DFT results

FeCo4In5 [P4/mmm], +1.6% uniaxial strain along [110] | r²SCAN | near-Fermi-level density of states (DOS, window half-width ≈ 0.2 eV): 0.523 states/eV per atom | spin polarisation of the electronic states near the Fermi level: -26.59 % | largest atomic spin magnetic moment: 2.661 μB
OsRbF₆ [R3̄m, No. 166] | PBEsol+U+SOC | magnetic moment per atom: 0.35 μB per atom
PuIr3B2 [P6/mmm], +0.8% biaxial strain in the (0001) plane | r²SCAN (remark: doubtful; without LO-TO splitting) | ω_max(Γ): 656 cm⁻¹
AgScSrTe₃ [Cmcm, No. 63] | r²SCAN | bulk elastic modulus: 41 GPa
Ta2VO6 [P42/mnm] | mBEEF (remark: not the ground state) | calculated energy gap: 0.35 eV
PtSn₂WTe₈ [P3m1, No. 156] | rev-vdW-DF2 | formation enthalpy: -0.05 eV per atom
Ga3BN2P2 [P3m1] | SevenNet-l3i5 (machine-learned potential) | Voigt–Reuss–Hill shear modulus: 32.76 GPa | modulus of elasticity (Hill average): 87.83 GPa | elastic stiffness coefficient c11: 123.7 GPa | elastic stiffness coefficient c12: 53.60 GPa | elastic stiffness coefficient c13: 75.52 GPa | elastic stiffness coefficient c33: 206.3 GPa
Sn₂CdCa₄ [R3̄m, No. 166], same cell size and shape as Ca₄ZnSn₂ | LDA | near-Fermi-level density of states (DOS, window half-width ≈ 0.2 eV): 0.197 states/eV per atom
1T-PtS₂ | HSE06+D3 | atomic volume: 18.5 Å^3/atom [measured: volume = 18.26 Å³/atom (diffraction)]
In₃AlBr₁₂ [C2, No. 5], (100) biaxial strain, ε = +2.4% | r²SCAN+D3(BJ) | atomic volume: 31.5 Å^3/atom
Al₄Ni₂IrRh [Pmm2, No. 25] | r²SCAN | atomic volume: 12.6 Å^3/atom
Co₂Fe₃Rh₂Ir [Fmmm, No. 69] | LDA | magnetic moment per atom: 1.14 μB per atom
Sc₅AsBi₄ [Immm, No. 71] | r²SCAN | atomic volume: 25.8 Å^3/atom
alpha-Fe₂O₃ [R3̄c, No. 167], +2.25% [112̄0]/[0001] shear strain | GGA-PBEsol | magnetic moment per atom: 0.40 μB per atom [measured: unstrained Fe2O3 (α (hematite), R-3c): saturation moment per atom = 0.002 μB (in a saturating field, along perpendicular to [111], weak ferromagnetic moment of canted antiferromagnet)]
AuZr₄C₂As [P6̄m2, No. 187] | PET-OMat-S (machine-learned potential) | atomic volume: 16.8 Å^3/atom
GaMnZrC [P6̄m2, No. 187] | MACE-MPA-0 (machine-learned potential) | elastic stiffness coefficient c44: 80.60 GPa | Hill-averaged Poisson ratio: 0.276 | longitudinal wave velocity of the polycrystalline aggregate: 5.115 km s⁻¹ | polycrystalline shear wave velocity: 2.844 km s⁻¹ | elastic Debye temperature θ_D: 392.4 K